Computed values

formula	space group	case	expt.	method	remark	result
PtNiTe2	P-3m1, No. 164	+0.75% axial strain in the [1-100] direction	-	PET-OMat-S (machine-learned potential)	-	volume 20.4 Å^3/atom
SnSSe	-	sheet	-	HSEsol	doubtful	VBM depth below vacuum 6.98 eV
perovskite KZnF3	Pm-3m	-1.5% uniaxial strain along [001]	-	DFT (PBEsol)	-	average electron effective mass 0.44 m0
WGeSi	Cm, No. 8	+2% axial strain in the [010] direction	-	DFT (PBEsol)	-	theoretical band gap 0.00 eV
CuGaSn2O6	R3	-	-	AM05	doubtful	DOS within ~0.2 eV of E_F 0.181 states/eV per atom
SbNbO4	P4/mmm, No. 123	-	-	DFT (PBEsol)	-	formation energy per atom -1.97 eV/atom
Cd4SSe2Te	P3m1, No. 156	under biaxial strain of -0.75% in the (0001) plane	-	Stillinger-Weber (force field)	-	volume 28.1 Å^3/atom
MnBi2Te4	R-3m, No. 166	-3% axial strain in the [11-20] direction	-	DFT-LDA	-	total magnetic moment per atom 0.71 μB per atom
BaZrTe3	P6_3/mmc, No. 194	-	-	optB88-vdW	-	DOS within ~0.2 eV of E_F 0.393 states/eV per atom
GaN (gallium nitride)	-	under biaxial strain of -0.75% in the (0001) plane	unstrained GaN (P63mc): volume = 11.52 Å³/atom (diffraction)	PET-OMat-S (machine-learned potential)	-	volume 11.6 Å^3/atom
CHf2O6	C222	-	-	mBJ	doubtful	orientationally averaged effective hole mass (harmonic average) 3.175 m0
ferroelectric lithium niobate	R3c, No. 161	uniaxially strained by -1.5% along [11-20], zero transverse strain	-	r2SCAN meta-GGA	-	energy difference ΔE with respect to the unstrained lattice 1.584 meV/atom; uniaxial tensile stress (negative in compression) -3.241 GPa
rhombohedral FeF3	R-3c	-	density = 3.52 g/cm³ (293 K), a = 5.22, c = 13.35 Å (D0_12)	DFT (PBEsol)	not the ground state	calculated density 3.647 g/cc; mean nearest-neighbor separation 1.939 Å; lattice parameter a 5.149 Å; c-axis length 13.43 Å; average of the 6 shortest interatomic distances from the Fe site 1.939 Å
HfZrTi2O8	Cm, No. 8	applied [010]–[100] shear of +2.25%	-	GLLB-SC	doubtful	average electron effective mass 2.88 m0
Pt2CoNi	I-4m2, No. 119	-	-	PET-OMat-S (machine-learned potential)	-	lowest Γ-point phonon frequency excluding acoustic modes (imaginary reported as negative) 128.4 1/cm
rock salt lead selenide	-	initial structure: R3m	-	DFT-LDA	-	relative total energy (Cmcm phase taken as zero) -52.77 meV/atom